Simulation summary

We ran r2SCAN on Pd2Hf5 [I4/mmm, tetragonal] and found that its theoretical band gap is 0.0 eV.
We ran LAK on In4Ca3O9 [R32, rhombohedral] and found that its theoretical band gap is 2.5 eV.
When ordered Ge0.5Si0.5O2 [Cmmm, orthorhombic] (constrained to the SnSiO4 lattice) is calculated with HSE06, the theoretical band gap is 3.2 eV.
When HfSiO4 [Cmmm, orthorhombic] is calculated with HSE12s, the theoretical band gap is 3.8 eV. As measured, HfSiO4 (amorphous) has a band gap of 6.0 eV.
We ran HSE06 on MgB2O4 [I4/m, tetragonal] and found that its theoretical band gap is 6.6 eV.
When Pt3CoCa2 [R-3m, rhombohedral] is calculated with r2SCAN (remark: not the ground state), the theoretical band gap is 0.0 eV.
When ordered Mg0.8Zn0.2Te [R-3m, rhombohedral] is calculated with HSE06, the theoretical band gap is 0.3 eV.
When Hg3STe2 [C2, monoclinic] (C2 configuration, 38% heteroatomic pairs) is calculated with HSE06, the theoretical band gap is 1.5 eV.
We ran r2SCAN on BiAu2AgBa4 [R3m, rhombohedral] (R3m configuration, 25% heteroatomic pairs) and found that its theoretical band gap is 0.0 eV.
When YBO2Se [Cmc21, orthorhombic] (+2.4% uniaxial deformation along [010], cell otherwise fixed) is calculated with B1WC, the theoretical band gap is 3.5 eV. As measured, unstrained YBO2Se (Cmc21) has a band gap of 3.45 eV (optical).
We ran HSE06 on Sc6AsN5 [P31m, trigonal] ((0001) plane strained biaxially by -0.5%) and found that its theoretical band gap is 2.7 eV.
When MnAg2BaSe4 [I222, orthorhombic] (constrained to the BaAg2MnS4 lattice) is calculated with PBEsol+DMFT, the theoretical band gap is 0.0 eV.
When YLiO2 [P4/nmm, tetragonal] is calculated with DD-RSH-CAM, the theoretical band gap is 4.3 eV.
We ran DD-r2SCANH on ordered Cs0.5K1.5S [P-4m2, tetragonal] (constrained to the CsRb3S2 lattice) and found that its theoretical band gap is 3.9 eV.
When C10H10Cl4N2Zn [P21/c, monoclinic] is calculated with HSE06+D3(BJ) (remark: doubtful: the cell isn't fully relaxed), the theoretical band gap is 3.4 eV.
We ran r2SCAN on LaMnGe [P4/nmm] (remark: doubtful: it relaxed to a cell whose proportions differ from the given one's by over 8%) and found that its theoretical band gap is 0.0 eV.
When HgCs4P2 [R-3m, rhombohedral] is calculated with B3LYP, the theoretical band gap is 1.8 eV.
We ran M06-2X on ZrSeTe [I212121, orthorhombic] (uniaxial strain ε = +1% along [010]) and found that its theoretical band gap is 3.8 eV.
When Fe2Pt [P-3m1] (at 10 GPa) is calculated with r2SCAN, the theoretical band gap is 0.0 eV.
We ran HSE06+D3 on C2H7NS [Cc, monoclinic] (at p = 1.5 GPa) and found that its theoretical band gap is 5.0 eV.
When ordered Hg0.5Zn0.5Se [Ima2, orthorhombic] is calculated with HSE06, the theoretical band gap is 0.9 eV.
When Nb5Pb [Cmmm] (+1% biaxial strain in the (010) plane, other dimensions held) is calculated with HSE06, the theoretical band gap is 0.0 eV.
When foordite Nb2SnO6 (+4.5% biaxial strain parallel to (001), zero out-of-plane strain) is calculated with r2SCAN, the theoretical band gap is 2.3 eV. In experiments on unstrained Nb2SnO6 (C2/c), the band gap is 2.4 eV.
When Sn3NbS5Se3 [Cm, monoclinic] is calculated with LAK, the theoretical band gap is 0.0 eV.